DFT results

r²SCAN run on Ba5SrS2Se4 (space group C2/m, no. 12) finished: reciprocal of the direction-averaged inverse hole effective mass = 0.568 m_0, energy relative to the composition-weighted average of Ba3SSe2 and Sr3SSe2 in their P-3m1 forms = 7.675 meV/atom
GGA-PBEsol run on ScWO4 (space group Cmmm, no. 65) finished: lowest zone-center optical phonon frequency (negative if imaginary) = 114.9 cm-1
PET-OMAD-S+D3(BJ) (machine-learned potential) run on 6H-CdI2 (space group P3m1, no. 156) finished: mean atomic volume = 32.3 Å³/atom [measured: CdI2 (R-3m): volume = 35.47 Å³/atom (diffraction)]
MACE-MPA-0 (machine-learned potential) run on HfZrSnN (space group P-6m2, no. 187) finished: lowest zone-center optical phonon frequency (negative if imaginary) = 55.51 cm-1
r²SCAN run on TiRuNiAl (space group P4mm, no. 99) finished: density = 7.320 g/cm^3, average nearest-neighbour interatomic distance = 2.568 Å, a-axis length = 3.050 Å, length of lattice vector c = 5.722 Å, average of the 14 shortest interatomic distances from the Ni site = 2.752 Å
SevenNet-l3i5 (machine-learned potential) run on Fe2Si (space group P-3m1) finished: mean atomic volume = 10.8 Å³/atom
GGA-PBEsol run on Sr2Zn2OSe2F2 (space group I4/mmm, no. 139), constrained to the Ba2Zn2OSe2F2 lattice finished: computed band gap = 2.09 eV
HSE run on Mg4Ga2AsPN8 (space group Pm, no. 6) finished: computed band gap = 3.78 eV
r2SCAN+D3(BJ) run on SrInP (space group P3m1) finished: computed minimum direct band gap = 0.868 eV
PET-OMat-S (machine-learned potential) run on C16 Zr2Ni (space group I4/mcm) finished: lowest zone-center optical phonon frequency (negative if imaginary) = 103.3 cm-1
GGA-PBEsol run on NbNi4 (space group I4/m, no. 87) finished: lowest zone-center optical phonon frequency (negative if imaginary) = 184.6 cm-1
HSE run on Cd4BeSe2Te3 (space group Imm2, no. 44) finished: lowest zone-center optical phonon frequency (negative if imaginary) = 31.52 cm-1
r²SCAN run on PdNiGe2Si2 (space group R-3m, no. 166), constrained to the CoNiGe2Si2 lattice finished: average nearest-neighbour interatomic distance = 2.338 Å, average of the 8 shortest interatomic distances from the Pd site = 2.409 Å
r²SCAN run on SrAg2Al (space group R3m) finished: phonon-induced electrical resistivity parallel to the basal plane at 300 K = 12.39 μΩ cm, ρc (phonon-limited, 300 K) = 110.5 μΩ cm, electron-phonon mass enhancement parameter λ = 0.517, electron mean free path λ (300 K) = 7.621 nm
r²SCAN run on Ti2CGe MAX phase, ε_biax = +1.5% in the (10-10) plane finished: length of lattice vector c = 13.09 Å, density = 5.516 g/cm^3, average nearest-neighbour interatomic distance = 2.277 Å, minimum first-shell distance around C = 2.115 Å, distance from C to its farthest first-shell neighbor = 2.139 Å, strain component in the direction normal to (10-10) = -0.875 % [measured: unstrained Ti2CGe (H-phase, P63/mmc): a = 3.079, c = 12.93 Å (X-ray diffraction); unstrained Ti2CGe (P63/mmc): density = 5.68 g/cm³ (theoretical density from lattice parameters)]
r²SCAN run on Sn3SiGe4 (space group Amm2) finished: near-Fermi-level density of states (DOS, window half-width ≈ 0.2 eV) = 0.050 states/eV per atom